1. MgZn2Se3 (space group I-4m2, tetragonal): PET-OMat-S (machine-learned potential) formation energy from the elements -0.88 eV per atom
2. Si2Se3 (space group R-3m, rhombohedral): DFT-LDA (remark: without LO-TO splitting) highest Γ-point phonon frequency 412 cm^-1
3. zinc-blende ZnSe (space group F-43m): DFT-LDA volume 21.5 Å^3/atom; vs experiment: volume 22.76 Å³/atom (diffraction)
4. SrPtAs2 (space group P2/m): OFR2 formation energy from the elements -0.86 eV per atom
5. gamma-trisilicon tetranitride, +1% biaxial strain parallel to (111): sX-LDA computed minimum direct band gap 4.331 eV, strain energy per atom 4.383 meV atom⁻¹, average in-plane normal stress (+ tensile, − compressive) 9.157 GPa; vs experiment: unstrained Si3N4 (Fd-3m): band gap 4.85 eV (powder, soft X-ray emission and absorption)
6. Mg2BeHgZn2Te3S3 (space group P1): r2SCAN+D4 hole effective mass (harmonic mean over directions) 0.415 m₀
7. YRhPb (space group P4/nmm, tetragonal): DFT (PBEsol) near-Fermi-level density of states (DOS, window half-width ≈ 0.4 eV) 0.689 states/eV per atom, highest zone-center phonon frequency of the computed cell 175.0 cm^-1
8. low quartz (silicon(IV) oxide), sheared by +2.25% between the [1-100] and [0001] axes: PET-OMAD-S (machine-learned potential) (remark: without LO-TO splitting) highest Γ-point phonon frequency 1131 cm^-1; vs experiment: unstrained SiO2 (P3221): highest zone-centre phonon 1157 cm⁻¹ (1.5 K, infrared reflectivity fit)
9. Fe3Al2Pb (space group P-6m2): RPA@PBEsol (remark: doubtful: it includes the strain energy of another functional's geometry) formation energy from the elements -0.01 eV per atom
10. TlAu2Sb (space group R-3m): PET-OMAD-S (machine-learned potential) formation energy from the elements 0.06 eV per atom
11. Pb5SnS5Se (space group P3m1, trigonal): PET-MAD-S 1.6 (machine-learned potential) softest optical mode frequency at q = 0 (negative if unstable) 24.94 cm^-1
12. In2Bi2Se5 (space group P-3m1): SCAN+rVV10 volume 27.2 Å^3/atom